Simulation summary

According to HSE06, CuAgB2Se4 (P-1, #2) has a density of states within about 0.4 eV of the Fermi level of 0.079 states/eV per atom.
At the PBEsol level, ordered Ni5Sn0.5Ge0.5 (C2/m, #12) shows a density of states within about 0.4 eV of the Fermi level of 1.302 states/eV per atom, a spin polarisation near the Fermi level of -16.62 %, a shear modulus (Hill average) of 74.71 GPa, a Young's modulus (Hill average) of 200.3 GPa, a highest zone-centre vibration of the computed cell of 304.5 cm⁻¹ and a largest spin moment on one atom of 0.193 μB.
According to r2SCAN+SOC, Au10InSn (C2/m, #12) has a density of states within about 0.4 eV of the Fermi level of 0.300 states/eV per atom.
At the PBEsol level, ordered Ba0.25Sr0.75ZnIn (Pm, #6) shows a density of states within about 0.4 eV of the Fermi level of 0.549 states/eV per atom.
According to HSE06, MnSnNi10 (C2/m, #12) (remark: doubtful: the cell isn't fully relaxed) has a density of states within about 0.4 eV of the Fermi level of 0.265 states/eV per atom, a spin polarisation near the Fermi level of -17.85 % and a largest spin moment on one atom of 4.058 μB.
At the r²SCAN level, Mg2MnHf3Ir6 (Immm, #71) shows a density of states within about 0.4 eV of the Fermi level of 0.228 states/eV per atom, a spin polarisation near the Fermi level of 27.81 % and a largest spin moment on one atom of 4.185 μB.
According to mBEEF, PdIr7Si4 (I-42m, #121) has a density of states within about 0.4 eV of the Fermi level of 0.651 states/eV per atom.
At the vdW-DF3-opt2 level, Al2InP3 (P6322) shows a density of states within about 0.4 eV of the Fermi level of 0.323 states/eV per atom and an energy of mixing from AlP and InP in the P63/mmc structure of 80.15 meV/atom.
According to PBEsol, La6Sb2AsTe3 (C2/m) has a density of states within about 0.4 eV of the Fermi level of 0.472 states/eV per atom, a shear modulus (Hill average) of 32.30 GPa, a Young's modulus (Hill average) of 82.71 GPa, a highest zone-centre vibration of the computed cell of 160.9 cm⁻¹, an energy of mixing from La2AsTe and La2SbTe in the P4/mmm structure of -2.079 meV/atom and a Poisson's ratio (Hill average) of 0.280.
According to WC, V2Cu3Pd3 (C222, #21) (remark: not the ground state) has a density of states within about 0.4 eV of the Fermi level of 0.939 states/eV per atom, a spin polarisation near the Fermi level of 39.89 % and a largest spin moment on one atom of 0.887 μB.
At the HISS level, Ta3Ni (Pm-3n, #223) (remark: doubtful: the average over energy may be far from the value at the Fermi level itself, and can even change the other way) shows a density of states within about 0.4 eV of the Fermi level of 0.740 states/eV per atom.
According to r2SCAN+rVV10, ordered Ta0.5Nb0.5Co3Al2 (I4/mmm, #139) (-2.25% biaxial strain in the (001) plane, other dimensions held) has a density of states within about 0.4 eV of the Fermi level of 0.439 states/eV per atom, an energy relative to the unstrained cell of 20.36 meV/atom and a mean in-plane stress, positive in tension of -12.55 GPa.
According to vdW-DF3-opt2, Sn7Ge3PbSi (P3m1, #156) has a density of states within about 0.4 eV of the Fermi level of 0.126 states/eV per atom.
According to HSEsol, ordered Ag2Sn0.5Ge0.5 (P1, #1) has a density of states within about 0.4 eV of the Fermi level of 0.280 states/eV per atom and an energy of mixing from Ag2Sn and Ag2Ge in the C2/m structure of -1.759 meV/atom.
At the PBEsol level, LaCo3Al2 (P6/mmm, #191) shows a density of states within about 0.4 eV of the Fermi level of 1.095 states/eV per atom, a spin polarisation near the Fermi level of -26.05 %, a highest zone-centre vibration of the computed cell of 413.6 cm⁻¹ and a largest spin moment on one atom of 0.289 μB.
At the PBEsol level, Mo2RuAl3 (P6_3/mmc, #194) shows a density of states within about 0.4 eV of the Fermi level of 0.545 states/eV per atom, a shear modulus (Hill average) of 108.6 GPa, a Young's modulus (Hill average) of 274.5 GPa, an elastic constant C11 of 330.7 GPa, an elastic constant C12 of 95.04 GPa and an elastic constant C13 of 135.5 GPa.
According to r²SCAN, Ni3O8 (R-3, #148) (remark: not the ground state) has a density of states within about 0.4 eV of the Fermi level of 0.280 states/eV per atom, a spin polarisation near the Fermi level of 90.29 % and a largest spin moment on one atom of 1.300 μB.
According to rVV10, InB2N2P (P3m1, #156) has a density of states within about 0.4 eV of the Fermi level of 0.224 states/eV per atom.
According to TM, η-Mn3N2 (I4/mmm) (+3% biaxial strain in the (001) plane) has a density of states within about 0.4 eV of the Fermi level of 0.391 states/eV per atom and a largest spin moment on one atom of 3.536 μB. As measured, unstrained Mn3N2 (I4/mmm) has an ordered moment of 3.4 μB (for Mn, 11 K, neutron powder diffraction).
According to PBEsol+SOC, TaNb2Si3C6 (P3m1, #156) (on the lattice of TaTi2Si3C6) has a density of states within about 0.4 eV of the Fermi level of 0.300 states/eV per atom.
According to r²SCAN, TiCrN2 (C2/m) has a density of states within about 0.4 eV of the Fermi level of 0.254 states/eV per atom, a spin polarisation near the Fermi level of -64.88 % and a largest spin moment on one atom of 2.352 μB.
According to PBEsol, Nb5Pb (P2/m, #10) (remark: doubtful: it relaxed to a cell whose proportions differ from the given one's by over 8%) has a density of states within about 0.4 eV of the Fermi level of 0.815 states/eV per atom and a highest zone-centre vibration of the computed cell of 236.9 cm⁻¹.
According to rMS-RPBEl, CrNiP (P-62m, #189) has a density of states within about 0.4 eV of the Fermi level of 0.510 states/eV per atom, a spin polarisation near the Fermi level of 35.66 % and a largest spin moment on one atom of 2.950 μB.
According to r2SCAN+SOC, CdSnAsSb (Cm, #8) has a density of states within about 0.4 eV of the Fermi level of 0.072 states/eV per atom.